We ran HISS on the (11-20) facet of CdZn3Se2Te2 (space group P3m1) (10.5 Å thick layer) and found that its conduction band minimum below the vacuum level is 3.5 eV. We ran rSCAN on the V_Pd^{0} defect in PdIn2 (space group I4/mcm) (Pd-rich limit, 24-atom supercell) (remark: doubtful: it includes the strain energy of another functional's geometry) and found that its E_form is 1.6 eV. We ran GGA-PBEsol on the (100) surface of SrRhGa3 (space group I4mm) (13.0 Å film) (remark: doubtful: the cell's symmetry or starting geometry may have kept it from a lower structure) and found that its electron work function is 3.5 eV. In the lab, HgCr2Se4 (Fd-3m) shows an ordered moment of 3 μB (for Cr, 2 K, saturation magnetization per Cr ion). We ran HSE on HgCr2Se4 (space group Fd-3m) and found that its electronic DOS in a window of about ±0.4 eV centered on the Fermi energy is 0.018 states/eV per atom and its maximum atom-resolved spin moment is 3.163 μ_B.